cubic Si4GeC3 in #215 ((001) biaxial strain, ε = +3%) was studied in PBEsol (remark: doubtful), where its density of states within about 0.2 eV of the Fermi level equals 0.116 states/eV per atom. willemite-II trisilicon tetranitride ((001) biaxial strain, ε = +1%) was studied in PBE, where its static dielectric constant equals 9. Experimentally, unstrained Si3N4 (amorphous) has a static permittivity of 7.5 (298 K). Within PBEsol, NbMo2 in P-3m1 (remark: without LO-TO splitting) is found to have a highest zone-center phonon of 238 cm-1. Within PBE, Mg6P3As in R-3m is found to have a hole mass (harmonic mean over directions) of 0.518 m_e. AgSn2SbBr8 in P4mm was studied in PET-OMAD-S (machine-learned potential) (remark: doubtful: it includes the strain energy of another functional's geometry), where its formation energy equals -0.6 eV/atom. Li2BiNbO6 in Amm2 (+3% uniaxial strain along [010], other dimensions held) was studied in PBE (remark: doubtful), where its electron effective mass equals 0.66 m_e. Within LDA, monoclinic Ni2Co3Si10 in #12 (shear strain of +6.75% between the [100] and [010] directions) is found to have a density of states within about 0.4 eV of the Fermi level of 0.206 states/eV per atom, an energy relative to the unstrained cell of 10.36 meV/atom and a shear stress of 4.228 GPa. Within PET-MAD-S 1.6+D3(BJ) (machine-learned potential), rhombohedral BiSbI6 in #146 (remark: without LO-TO splitting) is found to have a highest zone-center phonon of 154 cm-1. Within r2SCAN, ZrPtSi in F-43m is found to have a computed smallest direct gap of 2.125 eV. Within PBEsol, rhombohedral TaHf6C4N3 in #160 is found to have a density of states within about 0.4 eV of the Fermi level of 0.212 states/eV per atom. Within PBEsol, tetragonal NaInO in #123 is found to have a density of 5.129 g/cm³, a mean distance to the nearest neighbour of 2.271 Å, a lattice constant a of 3.347 Å, a lattice constant c of 4.445 Å and a mean distance from the Na site to its 2 nearest neighbours of 2.367 Å. Within PBEsol, rhombohedral Al2Mo3Nb3 in #155 ((0001) biaxial strain, ε = -2%) is found to have a density of states within about 0.2 eV of the Fermi level of 0.950 states/eV per atom, an energy relative to the unstrained cell of 13.76 meV/atom and a mean in-plane stress, positive in tension of -6.844 GPa. Within SCAN, cubic perovskite lanthanum aluminium oxide (+1.6% strain applied along the [111] axis) is found to have a volume of 11 Å³/atom. In experiments on unstrained LaAlO3 (Pm-3m), the volume is 11.08 Å³/atom (diffraction). Within LDA, trigonal ordered GeS1.5Se0.5 in #156 (remark: doubtful: it includes the strain energy of another functional's geometry) is found to have a formation energy of -0.3 eV/atom. orthorhombic Mn2Sr2O5 in #55 was studied in PBE+U, where its formation energy equals -2.6 eV/atom. Within r2SCAN, TaRhCo2 in P4/mmm (remark: doubtful: it includes the strain energy of another functional's geometry) is found to have a formation energy of -0.2 eV/atom.